DFT results

We ran DFT-LDA on substitutional titanium on the yttrium site in YRu$_{3}$B$_{2}$ (#191) (1 in 6) and found that its average DOS within approximately ±0.4 eV of the Fermi level is 0.637 states/eV per atom.
We ran SevenNet-l3i5 (machine-learned potential) on a (10-10)-oriented RhPt surface (#166) (4.7 Å film) and found that its E$_{surf}$ is 1.47 J m⁻².
We ran PBEsol+D3(BJ) on an ultrathin sheet of GeAsSe (#52) (1 layer) and found that its conduction-band effective mass is 0.54 m_0.
When Pb2TeS (R-3m) (under -1.5% of biaxial strain in the (0001) plane ({111} on the underlying cubic axes)) is calculated with DFT (PBE), the cell parameter a is 4.371 Å and the c is 22.15 Å.
We ran r²SCAN+rVV10 on substitutional selenium on the sulfur site in demicheleite-(Br) (BiSBr) (#62) (1 in 8) (remark: doubtful: it includes the strain energy of another functional's geometry) and found that its substitutional energy is 0.19 eV.
As measured, VC (Fm-3m) has a volume of 9.14 Å³/atom (diffraction). When VC (#71) is calculated with PET-MAD-S 1.6 (machine-learned potential), the atomic volume is 8.9 Å3/atom.
When SnGeSe$_{4}$ (#164) is calculated with rev-vdW-DF2, the average DOS within approximately ±0.4 eV of the Fermi level is 0.374 states/eV per atom.
When a neutral O interstitial in CaSb2 (Cmcm) (30-atom cell, Ca-rich) is calculated with DFT (PBEsol) (remark: doubtful), the ΔE$_{f}$ is -2.64 eV.
We ran DFT (PBE) on a (0001)-oriented TiTa$_{2}$ surface (#164) (8.5 Å film) (remark: doubtful: it includes the strain energy of another functional's geometry) and found that its E$_{surf}$ is 2.68 J m⁻².
We ran SevenNet-l3i5 (machine-learned potential) on Al$_{3}$As$_{2}$P (#36) and found that its ΔE$_{f}$ is -0.55 eV atom⁻¹.
We ran HSE06@PBE on a film with its surfaces parallel to the (100) planes of SrZnPF (about 8 Å thick, with Cd for the outermost Zn) and found that its electron affinity is 2.91 eV.
We ran HSE06 hybrid DFT on substitutional phosphorus on the selenium site in WMoSeTe$_{3}$ (#156) (1 in 4) (remark: doubtful) and found that its total magnetic moment per cell is 0.500 μB and its maximum local spin moment is 0.096 μB.
When substitutional tellurium on the antimony site in wurtzite GaSb (#186) (12.5% Te) is calculated with AM05, the calculated energy gap between occupied and unoccupied states is 0.000 eV.
We ran PET-OMat-S (machine-learned potential) on ZrTiN2 (P-6m2) and found that its atomic volume is 10.9 Å3/atom.
We ran r2SCAN meta-GGA on the (111) surface of delta-TiH2 (Fm-3m) (10.2 Å film) and found that its average DOS within approximately ±0.2 eV of the Fermi level is 0.630 states/eV per atom.
When a (11-20)-oriented Ca$_{2}$SeTe surface (#160) (7.1 Å film) is calculated with PET-OMat-S+D3(BJ) (machine-learned potential), the E$_{surf}$ is 0.50 J m⁻².